Calculated properties

When Si3GeSn2 (space group P3m1) is calculated with HSE06, the theoretical lowest direct band-gap energy E_dir is 0.481 eV.
We ran HSE06 on K4NiP2S8 (space group P-1) and found that its theoretical lowest direct band-gap energy E_dir is 3.077 eV.
When ZnB2O4 (space group C2/c) is calculated with r2SCANh, the theoretical lowest direct band-gap energy E_dir is 6.460 eV.
When Ga2AlPAs2 (space group P3m1) (at 8 GPa) is calculated with PBEsol, the theoretical lowest direct band-gap energy E_dir is 1.552 eV.
When Sc2S2Te (space group P-3m1) is calculated with HSE06, the theoretical lowest direct band-gap energy E_dir is 2.099 eV.
We ran r2SCANh on γ-InSe (space group R3m) (-2.4% uniaxial strain along [11-20]) and found that its theoretical lowest direct band-gap energy E_dir is 1.417 eV. As measured, unstrained InSe (rhombohedral, R3m) has a smallest direct gap of 1.35 eV.
When Al3PAs2 (space group P3m1) (on the lattice of Al3PSb2) is calculated with r²SCAN, the theoretical lowest direct band-gap energy E_dir is 1.471 eV.
When YInGaAlSb4 (space group Pm) is calculated with HSE06, the theoretical lowest direct band-gap energy E_dir is 0.924 eV and the hole conductivity effective mass (directional harmonic mean) is 0.715 m_0.
When Zn2SbBr (space group I-42d) is calculated with HSE06, the theoretical lowest direct band-gap energy E_dir is 1.840 eV.
When Ca3SiO5 (space group P-43m) is calculated with BEEF-vdW, the theoretical lowest direct band-gap energy E_dir is 3.501 eV.
When ordered In0.6Ga0.4As (space group R3m) (on the lattice of In3Ga2P5) is calculated with HISS, the theoretical lowest direct band-gap energy E_dir is 1.264 eV.
We ran r2SCAN+rVV10 on Pb4SeTe3 (space group P4/mmm) (+1.5% biaxial strain in the (110) plane) and found that its theoretical lowest direct band-gap energy E_dir is 0.615 eV.
We ran PBE0 on Zn2AlBiO6 (space group R3) (-3% biaxial strain in the (11-20) plane, other dimensions held) and found that its theoretical lowest direct band-gap energy E_dir is 3.480 eV.
When ZrTe (space group P63mc) is calculated with MGGAC (remark: doubtful: the gap is so narrow that the bands may be crossed or inverted), the theoretical lowest direct band-gap energy E_dir is 0.251 eV.
When thortveitite-type Lu2Si2O7 (at 16 GPa) is calculated with PBE0-1/3, the theoretical lowest direct band-gap energy E_dir is 8.303 eV. When Lu2Si2O7 (C2/m) at ambient pressure is measured, the optical gap is 7.15 eV (10 K, exciton peak in synchrotron VUV luminescence excitation).
When La2O3 (space group R-3c) is calculated with r2SCAN+rVV10, the theoretical lowest direct band-gap energy E_dir is 4.422 eV. In experiments on La2O3 (C-form, Ia-3), the optical gap is 5.6 eV (film, onset of strong absorption, UV absorption edge).
When Li2O (space group P42/mnm) is calculated with HSE06, the theoretical lowest direct band-gap energy E_dir is 5.190 eV.
When K2Mg2AsSb (space group P4mm) is calculated with LDA, the theoretical lowest direct band-gap energy E_dir is 0.779 eV.
We ran HSE06 on KLi2PS4 (space group I-42m) (on the lattice of KLi2AsS4) and found that its theoretical lowest direct band-gap energy E_dir is 3.673 eV.
We ran DD-PBE0+SOC on ordered Si0.5Ge0.5O2 (space group P1) (at 4 GPa) and found that its theoretical lowest direct band-gap energy E_dir is 8.629 eV.
When Ba2SrNb2O8 (space group R-3m) is calculated with vdW-DF3-opt2, the theoretical lowest direct band-gap energy E_dir is 4.448 eV.
When CsLiGeF6 (space group P312) is calculated with B3LYP+SOC, the theoretical lowest direct band-gap energy E_dir is 8.670 eV.
We ran DD-r2SCANH on HfSn2S6 (space group R-3) (at 1.5 GPa) and found that its theoretical lowest direct band-gap energy E_dir is 2.075 eV.
When GaTe (space group R-3m) (+1.5% uniaxial strain along [11-20], other dimensions held) is calculated with HSE06+D3(BJ), the theoretical lowest direct band-gap energy E_dir is 1.078 eV, the energy relative to the unstrained structure is 1.682 meV per atom and the uniaxial normal stress (compression negative) is 1.233 GPa. As measured, GaTe (P63/mmc) has a smallest direct gap of 1.45 eV (film, optical transmission).
We ran revPBE0 on Hg5S4Se (space group R3m) and found that its theoretical lowest direct band-gap energy E_dir is 0.728 eV.
When CdZn3S2Se2 (space group Amm2) (on the lattice of MgZn3S2Se2) is calculated with DD-RSH-CAM, the theoretical lowest direct band-gap energy E_dir is 2.878 eV.
When Na2AgPO4 (space group I-42m) is calculated with r2SCAN+D3(BJ)-ATM, the theoretical lowest direct band-gap energy E_dir is 3.077 eV.
We ran DD-PBE0+SOC on Sr2AsI (space group R-3m) (-1.5% uniaxial strain along [1-100]) and found that its theoretical lowest direct band-gap energy E_dir is 2.615 eV.
When Sr2CaSnTe2Se2 (space group P2/m) (+1.2% shear strain between [001] and [010]) is calculated with HSE12, the theoretical lowest direct band-gap energy E_dir is 2.515 eV.
We ran HSE06 on ZnSnP2 (space group P-4m2) (+2% biaxial strain in the (001) plane) and found that its theoretical lowest direct band-gap energy E_dir is 1.201 eV. In the lab, unstrained ZnSnP2 (I-42d) shows a band gap of 1.69 eV (295 K, band-to-band photoluminescence).
We ran HSE06 on chalcopyrite ZnSiP2 (-3% uniaxial strain along [110]) and found that its theoretical lowest direct band-gap energy E_dir is 1.993 eV, its energy relative to the unstrained structure is 8.372 meV per atom and its uniaxial normal stress (compression negative) is -4.680 GPa. Experimentally, unstrained ZnSiP2 (I-42d) has a smallest direct gap of 2.96 eV (298 K).
When HgZn2SSe2 (space group P3m1) is calculated with HSE06, the theoretical lowest direct band-gap energy E_dir is 1.016 eV and the hole conductivity effective mass (directional harmonic mean) is 0.280 m_0.